| formula | space group | case | theory | volume per atom [Å³ per atom] | expt. |
|---|---|---|---|---|---|
| HfReS₂Te₂ | Imm2, no. 44 | - | PET-MAD-S 1.6 (machine-learned potential) | 25 | - |
| In₅P₃As₂ | Cm, no. 8 | ε_[001] = -0.5%, uniaxial | PET-OMAD-S (machine-learned potential) | 26 | - |
| RuCuAl₄ | I422, no. 97 | ε_[110] = -0.5%, uniaxial | PBE | 15 | - |
| Ge₇Si₅ | Cm, no. 8 | - | PBEsol | 22 | - |
| InAlN2 | P3m1 | - | WC | 13 | - |
| low quartz (silicon(IV) oxide) | - | -2% (0001) biaxial strain | Vashishta (force field) | 12 | unstrained SiO2 (P3221): volume 12.54 Å³/atom (diffraction) |
| In₂Ga₃Sb₅ | R3m, no. 160 | +1% (0001) biaxial strain | SevenNet-l3i5 (machine-learned potential) | 33 | - |
| rutile titanium(IV) oxide | - | 12 GPa | GFN1-xTB (tight binding) | 9 | TiO2 (P42/mnm) at ambient pressure: volume 10.41 Å³/atom (diffraction) |
| ZrNbCN | R3m, no. 160 | ε_[11-20] = +2%, uniaxial | PET-MAD-S 1.6 (machine-learned potential) | 12 | - |
| bismuth orthotantalate (BiTaO₄) | Cmmm, no. 65 | - | PBE | 15 | BiTaO4 (Pnna): volume 13.72 Å³/atom (diffraction) |
| ZrSi₂Nb₂N₅ | R3m, no. 160 | - | PET-OMAD-S (machine-learned potential) | 10 | - |
| LiVS3 | R3c | - | PET-MAD-S 1.6 (machine-learned potential) | 18 | - |
| AgAlSeS | I212121 | -2% biaxial strain in the (001) plane | PBE | 23 | - |
| AgAlTe2 | Pm | +3% uniaxial strain along [100] | PBEsol | 27 | unstrained AgAlTe2 (I-42d): volume 29.31 Å³/atom (diffraction) |
| In₅GaAl₂N₈ | Cm, no. 8 | -1.2% (001) biaxial strain | GFN1-xTB (tight binding) | 15 | - |
| TaVO₅ | P4/nmm, no. 129 | - | PBE | 13 | TaVO5 (Pnma): volume 16.19 Å³/atom (diffraction) |